Simulation summary

At the WC level, NiCu (space group Cmmm, no. 65) shows an atomic volume of 10.9 Å³ per atom. According to HSE06, SnNb₂S₆ (space group P-3m1, no. 164) (in the unit cell of SnPt₂S₆) has a calculated band gap of 0.00 eV. According to GLLB-SC, ordered PbZr₀.₅Hf₀.₅O₃ (space group Pmm2, no. 25) (+1.6% [001] uniaxial strain) has a calculated band gap of 4.30 eV. At the MACE-MPA-0 (machine-learned potential) level, GaB12C2 (space group R-3m) (+1.2% uniaxial strain along [0001]) shows an E_strain of 1.446 meV/atom and a uniaxial tensile stress (negative in compression) of 4.878 GPa. According to LDA, W₂CoNi (space group P4/mmm, no. 123) (remark: not the ground state; doubtful) has an atomic volume of 12.8 Å³ per atom. In experiments on unstrained WSe2 (P63/mmc), the volume is 20.26 Å³/atom (diffraction). At the LDA level, 2H-tungsten diselenide (+2% [11-20] uniaxial strain) shows an atomic volume of 19.8 Å³ per atom. According to HSE06, Cd5SSe4 (space group R3m) (+3% biaxial strain in the (001) plane, other dimensions held) has a calculated band gap of 1.46 eV. Measurements on ZrSe2 (P-3m1) find a density of 5.48 g/cm³ (hexagonal) and a = 3.8 Å (CdI2 type). At the PBE+D3(BJ) level, ZrSe2 (space group P-3m1) shows a ρ of 5.676 g/cm3, a mean nearest-neighbour distance of 2.684 angstrom, a lattice constant a of 3.736 angstrom, a c-axis lattice parameter of 6.032 angstrom and an average nearest-neighbor distance at the 3-coordinate Se site of 2.684 angstrom. According to PBE, NaCl-type gallium arsenide (in the unit cell of AlAs) has an average DOS within approximately ±0.2 eV of the Fermi level of 0.524 states/eV per atom and an average Fermi velocity of 9.552 10⁵ m/s. At the LDA level, Si3C2Ge (space group I-4m2) (-4.5% biaxial strain in the (001) plane) (remark: doubtful) shows an E_strain of 41.07 meV/atom. At the PBEsol level, SrPbHfTiO6 (space group Pm) (at 6 GPa) (remark: doubtful) shows a me* of 1.15 m_e. According to PBE+U, Cs2Co3TiF12 (space group C2/m) has a magnetization M of 0.17 μB/atom. According to r2SCAN, ordered Ba₀.₅Sr₀.₅PtO₃ (space group P-6m2, no. 187) (7.5 GPa) has a relative volume change of -6.989 %. When KInTe2 (I4/mcm) is measured, the volume is 33.78 Å³/atom (296 K, diffraction). At the PET-OMat-S (machine-learned potential) level, KInTe₂ (space group I4/mcm, no. 140) shows an atomic volume of 36.5 Å³ per atom. At the PBE level, CdHgSTe (space group R3m) (-1.5% biaxial strain in the (0001) plane) shows an atomic volume of 30.8 Å³ per atom. At the rSCAN level, NaTi₂CSb (space group P4/mmm, no. 123) shows an average DOS within approximately ±0.2 eV of the Fermi level of 0.776 states/eV per atom. At the PET-MAD-S 1.6 (machine-learned potential) level, TiSiC2 (space group P3m1) (+1% uniaxial strain along [0001]) shows an atomic volume of 11.8 Å³ per atom. At the rSCAN level, a two-dimensional structure of ZrSSe (biaxially strained in plane by +1%) (remark: doubtful) shows an IP of 6.30 eV. According to PBEsol, TaRu6N7 (space group R-3) (on the lattice of TaNb6N7) has a mean nearest-neighbour distance of 1.958 angstrom and an average nearest-neighbor distance at the 6-coordinate Ru site of 2.243 angstrom. According to rVV10, BiTeF (space group P6₃mc, no. 186) has a me* of 0.27 m_e. At the MACE-MPA-0 (machine-learned potential) level, ordered Hf₀.₅Ti₀.₅N (space group P3m1, no. 156) (remark: without LO-TO splitting) shows a maximum zone-center phonon frequency (no LO-TO splitting) of 534 cm-1. According to LDA, AlBNAs (space group P-6m2, no. 187) has a calculated smallest valence-to-conduction band gap at the same k-point of 0.813 eV. At the HSE06@PBE level, ordered Ga₀.₅Al₀.₅As (space group Cm, no. 8) (+1.6% [100] uniaxial strain) shows a calculated band gap of 1.76 eV. According to r2SCAN, ordered Ba₀.₅Sr₀.₅TiO₃ (space group I4mm, no. 107) ((001) biaxial strain, ε∥ = +2.4%, ε⊥ = 0) has an average in-plane stress (σxx + σyy)/2 (tensile > 0) of 8.955 GPa.